## Li3AuN4 [P-3m1]
r²SCAN results
highest vibration at Γ, without the longitudinal shift: 1978 cm⁻¹
lowest optical vibration: 51 cm⁻¹
root-mean-square frequency of the vibrations: 628 cm⁻¹

## potassium trifluoroferrate(II) [Ibam, no. 72]
r2SCAN+U results
theoretical least direct gap: 3.35 eV

## ScHCl [R-3m, no. 166]
r2SCAN+rVV10 results
density: 2.94 g/cm³
energy above competing phases: -78 meV/atom
cohesive energy: 4.22 eV/atom
states at Fermi level: 0.19 per eV per atom

## BaZn$_{2}$N$_{2}$ [P-3m1, no. 164], temperature: 300
Boltzmann equation in PET-MAD, on a structure that the potential relaxed and DFT didn't results
mean lattice thermal conductivity at 300 K by the Boltzmann equation in a learned potential: 3.84 W/(m K)
lattice thermal conductivity in its best direction at 300 K by the Boltzmann equation in a learned potential: 3.89 W/(m K)
lattice thermal conductivity in its worst direction at 300 K by the Boltzmann equation in a learned potential: 3.75 W/(m K)
ratio of the best direction's lattice thermal conductivity to the worst's at 300 K by the Boltzmann equation in a learned potential: 1.04
mean lattice thermal conductivity with one isotope of each element at 300 K by the Boltzmann equation in a learned potential: 3.88 W/(m K)
mean width of the phonons, as a share of their frequency, at 300 K by the Boltzmann equation in a learned potential: 4.8 %

## dilithium metasilicate [Cmc2$_{1}$, no. 36]
r2SCAN, of the electrons alone, at long wavelengths results
refractive index: 1.601
birefringence: 0.023
lab value: refractive index 1.604 (greatest principal value)

## CuPtAsS$_{2}$ [Cmc2$_{1}$, no. 36]
r2SCAN+rVV10 results
magnetic moment: 0.00 μB/atom

## NaBaRhH$_{4}$ [P4/nmm, no. 129]
r²SCAN results
formation energy: -0.48 eV/atom

## KBr$_{2}$Cl [Pnma, no. 62]
r2SCAN+rVV10 results
volume: 30.0 Å³/atom

## ThZrSn [I4/mmm, no. 139]
PBE results
theoretical band gap: 0.00 eV

## FePd2H2 [I4/mmm]
r²SCAN results
density: 9.01 g/cm³
energy above competing phases: 103 meV/atom
cohesive energy: 3.50 eV/atom
states at Fermi level: 0.34 per eV per atom

## BiHgO$_{2}$Br [P2$_{1}$/m, no. 11]
r2SCAN+D4 results
volume: 20.8 Å³/atom

## HP3-silicon(IV) sulfide
r2SCAN+rVV10 results
formation energy: -0.75 eV/atom
lab value: SiS2 (Ibam): formation enthalpy -250 kJ/mol (298 K, thermochemical tables)

## hemimorphite (Zn$_{4}$Si$_{2}$O$_{7}$(OH)$_{2}$·H$_{2}$O)
at 0 K, r2SCAN+rVV10 results
largest clamped Pockels coefficient r: 0.91 pm/V
largest clamped n³r: 4.0 pm/V
clamped n³r over the permittivity along the field in the best direction: 0.74 pm/V

## ScHfReC$_{3}$ [P-6m2, no. 187]
r²SCAN results
volume: 11.4 Å³/atom

## LiNiN [P-6m2, no. 187]
PBE results
volume: 13.0 Å³/atom

## Rh$_{3}$InPbSe$_{2}$ [R-3m, no. 166]
r²SCAN results
density: 9.65 g/cm³
energy above competing phases: -10 meV/atom
cohesive energy: 4.27 eV/atom
states at Fermi level: 0.05 per eV per atom